First-principles data

At the PBEsol level, C-type Gd2O3 shows a volume per atom of 15.4 Å³ per atom. When it is measured, the volume is 15.70 Å³/atom (diffraction).
At the rev-vdW-DF2 level, CdI2-type VCl2 in No. 164 shows a volume per atom of 20.5 Å³ per atom.
At the r2SCAN level, Hf2SnC MAX phase shows a volume per atom of 17.3 Å³ per atom.
According to vdW-DF-cx, GdScS3 in Pnma has a volume per atom of 20.9 Å³ per atom. Measurements on it find a volume of 21.24 Å³/atom (diffraction).
At the MS2 level, triclinic RuP4 shows a volume per atom of 15.5 Å³ per atom. In the lab, it shows a volume of 15.44 Å³/atom (diffraction).
According to r2SCAN+rVV10, siderite (FeCO3) has a volume per atom of 9.5 Å³ per atom. Measurements on it find a volume of 9.75 Å³/atom (diffraction).
According to r2SCAN+rVV10, orthorhombic AgNbO3 in No. 57 has a volume per atom of 12.1 Å³ per atom. In experiments on it, the volume is 12.15 Å³/atom (292 K, diffraction).
According to PET-OMATPES (a learned potential that was trained on r2SCAN), at its own relaxed structure and not DFT's, β-UO3 (remark: in space group P2_1/m) has a volume per atom of 15.3 Å³ per atom. As measured, UO3 (Pm-3m) has a volume of 17.82 Å³/atom (diffraction).
At the LDA level, alpha-Li3N shows a volume per atom of 10.3 Å³ per atom. As measured, Li3N (P6/mmm) has a volume of 11.36 Å³/atom (diffraction).
According to PBE0, alpha-P4S3 (remark: it relaxed far from the starting structure) has a volume per atom of 32.9 Å³ per atom. When P4S3 (Pnma) is measured, the volume is 24.29 Å³/atom (diffraction).
At the HSE06 level, Cs3Sb2I9 in P-3m1 shows a volume per atom of 48.5 Å³ per atom. As measured, Cs3Sb2I9 (P-3m1) has a volume of 46.04 Å³/atom (diffraction).
According to rVV10, sursassite Mn2Al3Si3O11(OH)3 has a volume per atom of 9.4 Å³ per atom. When it is measured, the volume is 9.33 Å³/atom (diffraction).